Compound & Space group & System & Method & Remark & Result & experiment \\
\hline
Ag$_2$Zn$_2$TeO$_6$ & C2/m, no. 12 & - & DFT-PBEsol & - & smallest first-neighbour distance of silver 2.078 Å; maximum distance from Ag to its first-shell neighbors 2.078 Å & - \\
CaMnSe2O8 & C2/m & - & r2SCAN+rVV10 & - & highest spin magnetic moment among all atomic sites 4.331 μ_B & - \\
TeSe$_2$ & C2, no. 5 & - & PET-OMat-S+D3(BJ) (machine-learned potential) & doubtful: it relaxed to a cell whose proportions differ from the given one's by over 8% & V/N 26.9 Å3/atom & - \\
Mg3SeTe2 & I-4m2 & - & GLLB-SC & - & calculated smallest direct gap 4.232 eV & - \\
Sc2HfCu & P4/mmm & +0.5% uniaxial strain along [001] & DFT-HSE06 & - & lowest optical-branch frequency at the BZ center (negative for an imaginary mode) 61.28 cm-1 & - \\
HfNb$_2$N & P4/nmm, no. 129 & (001) in-plane biaxial strain of +3% & DFT-HSE06 & - & strain energy 22.37 meV per atom; average in-plane normal stress (+ tensile, − compressive) 7.981 GPa & - \\
CdHgZn$_6$Te$_8$ & P3m1, no. 156 & - & DFT-r2SCAN & - & effective mass of electrons 0.09 m_e & - \\
Ga$_4$NAs$_3$ & Pmm2, no. 25 & - & DFT (LDA) & - & V/N 19.0 Å3/atom & - \\
La$_3$LuAu$_4$O$_4$ & I4mm, no. 107 & - & DFT-PBEsol & - & elastic stiffness constant C$_{11}$ 157.7 GPa; elastic stiffness constant C$_{12}$ 42.07 GPa; elastic stiffness constant C$_{13}$ 60.96 GPa; elastic stiffness constant C$_{33}$ 126.1 GPa; elastic stiffness constant C$_{44}$ -4.13 GPa & - \\
Ba$_4$CdTe$_5$ & I4/mmm, no. 139 & - & DFT-HSE06 & - & V/N 41.0 Å3/atom & - \\
AgGa$_2$SbTe$_2$ & I$\bar{4}$m2, no. 119 & lattice fixed to that of AgGa$_2$AsTe$_2$ & DFT-PBEsol & - & lowest optical-branch frequency at the BZ center (negative for an imaginary mode) 20.37 cm-1 & - \\
PdAu & R-3m & - & BLYP & - & density of states within about 0.4 eV of the Fermi energy 0.811 states/eV per atom & - \\
Zr$_4$CO & P2/m, no. 10 & - & MACE-MPA-0 (machine-learned potential) & - & lowest optical-branch frequency at the BZ center (negative for an imaginary mode) 111.4 cm-1 & - \\
K$_2$MgGeS$_4$ & I$\bar{4}$2m, no. 121 & - & TM & - & V/N 22.9 Å3/atom & - \\
Y3NiAl5 & P-62m & - & DFT-HSE06 & - & elastic stiffness constant C$_{33}$ 146.2 GPa; elastic stiffness constant C$_{44}$ 91.60 GPa; Poisson's ratio ν$_H$ in the Hill approximation 0.193; polycrystalline longitudinal elastic wave velocity v$_l$ 6.423 km/s; aggregate shear-wave velocity V$_S$ 3.964 km/s; elastic Debye temperature θ$_D$ 479.4 K & - \\
Sc$_3$Bi$_2$AgSe$_8$ & R3m, no. 160 & - & DFT-PBEsol & - & bulk modulus B 56 GPa & - \\
B31 nickel monosilicide & - & - & GFN1-xTB (tight binding) & doubtful: it relaxed to a cell whose proportions differ from the given one's by over 8% & V/N 13.9 Å3/atom & volume = 12.09 Å³/atom (diffraction) \\
AlGaV$_2$O$_8$ & Cm, no. 8 & - & DFT-r2SCAN & - & lowest optical-branch frequency at the BZ center (negative for an imaginary mode) 116.5 cm-1; average electronic part of the relative permittivity 4.898; orientationally averaged refractive index in the long-wavelength limit 2.213 & - \\
Ba$_2$Bi$_2$O$_2$S$_3$ & C2/m, no. 12 & ε$_{biax}$ = -2.25% in the (100) plane, all other strains zero & DFT-HSE06 & - & calculated smallest direct gap 2.404 eV & - \\
CsLiMgTe2 & I-4m2 & - & DFT (LDA) & - & calculated smallest direct gap 2.255 eV & - \\
KZnP & P6$_3$/mmc, no. 194 & - & DD-RSH-CAM & - & calculated energy band gap 1.84 eV & - \\
YFeSi$_2$ & C2/m, no. 12 & - & DFT (LDA) & - & density of states within about 0.4 eV of the Fermi energy 0.682 states/eV per atom & - \\
lithium tetraiodoaluminate & I$\bar{4}$, no. 82 & (100) in-plane biaxial strain of -0.5% & DFT-PBEsol & - & lowest optical-branch frequency at the BZ center (negative for an imaginary mode) 28.34 cm-1 & - \\
1T-silicon ditelluride & - & lattice fixed to that of AsTe$_2$ & rMS-RPBEl & - & density of states within about 0.2 eV of the Fermi energy 0.570 states/eV per atom & - \\